With DFT (PBE), we obtain for CaPbTi$_2$O$_6$ (calcium lead titanium oxide) (space group No. 121) a calculated smallest direct gap of 1.968 eV.
Calculations on MgSiPAs (space group No. 160) with DFT (PBEsol) yield a formation energy of -0.10 eV/atom.
With DFT (PBEsol), we obtain for a freestanding sheet of WAsBr (-1% biaxial strain in its plane) a density of states within about 0.2 eV of the Fermi level of 0.216 states/eV per atom, an energy relative to the unstrained cell of 2.434 meV/atom and a mean in-plane stress, positive in tension of -1.228 N/m.
With DFT (PBEsol), we obtain for Ge7Si5 (space group Cm) a calculated band gap of 0.44 eV.
Calculations on gamma-TiCu (space group No. 129) with DFT (PBE) yield a density of states within about 0.2 eV of the Fermi level of 0.624 states/eV per atom and a mean Fermi velocity of 3.793 10⁵ m/s.
Calculations on CaAgAs (calcium silver arsenide) (space group No. 189) (+1.6% biaxial strain in the (0001) plane) with DFT (r2SCAN) yield a volume of 21.9 Å³/atom. Experimentally, unstrained CaAgAs (P-62m) has a volume of 21.32 Å³/atom (diffraction).
With DFT (PBE), we obtain for Hf$_4$CN$_2$ (space group No. 67) (at 10 GPa) a density of states within about 0.4 eV of the Fermi level of 0.466 states/eV per atom.
Calculations on In$_7$GaTeSe$_7$ (space group No. 156) with PET-MAD-S 1.6+D3(BJ) (machine-learned potential) yield a shear modulus (Hill average) of 15.37 GPa, a Young's modulus (Hill average) of 39.12 GPa, an elastic constant C11 of 68.00 GPa, an elastic constant C12 of 22.68 GPa, an elastic constant C13 of 12.75 GPa and an elastic constant C33 of 38.73 GPa.